Computed values

According to PET-OMAD-S (machine-learned potential), Ti4CN (I-4m2, No. 119) has a volume per atom of 12.7 Å³/atom.

At the SevenNet-l3i5 (machine-learned potential) level, Nb6InPt (Pm-3, No. 200) (superlattice, 1/1 stacking) shows a VRH shear modulus G of 46.27 GPa, a Hill-averaged Young's modulus of 127.4 GPa, a maximum phonon frequency at Γ (simulation cell) of 204.8 1/cm, a ν_VRH of 0.377, a longitudinal wave velocity of the polycrystalline aggregate of 4.868 km/s and a S-wave velocity of the polycrystalline material of 2.163 km/s.

According to MACE-MPA-0 (machine-learned potential), PdPtSi2 (Pmn21, No. 31) (superlattice, 2/2 stacking) has a volume per atom of 15.0 Å³/atom.

At the vdW-DF2 level, SrPdPt (P-4m2, No. 115) (superlattice, 2/2 stacking) (remark: doubtful: it includes the strain energy of another functional's geometry) shows a formation energy of -0.89 eV per atom.

According to r²SCAN, HfZrCN (C2/m, No. 12) (superlattice, 1/1 stacking) has an electronic DOS in a window of about ±0.4 eV centered on the Fermi energy of 0.232 states/eV per atom.

Experimentally, Pt (Fm-3m) has a band gap of 0 eV (a metal, no gap). At the revPBE level, fcc Pt shows a calculated electronic band gap of 0.00 eV.

At the optB88-vdW level, WN (P63/mmc) shows an electronic DOS in a window of about ±0.4 eV centered on the Fermi energy of 0.349 states/eV per atom.

At the SCAN level, MnCoAs4 (P2/m, No. 10) shows a total magnetic moment per atom of 0.33 μB per atom.

At the PBE+D3(BJ) level, an atomically thin sheet of PtSe2 (2L, parallel orientation, Se eclipsing Se) shows a bilayer binding energy of 0.295 J m⁻².

At the PBE level, MnFeCoNi (Pmmm) (2 + 2 superlattice) shows an electronic DOS in a window of about ±0.4 eV centered on the Fermi energy of 1.187 states/eV per atom, a spin polarization near the Fermi level of -20.32 % and a largest atomic spin magnetic moment of 2.908 μB.

According to PBE, Hf2CN (P4/nmm) (4 + 4 superlattice) has a volume per atom of 12.1 Å³/atom.

At the PBE level, In6N2P2SbAs (P3m1, No. 156) (superlattice, 1/1 stacking) shows a formation energy of 0.10 eV per atom.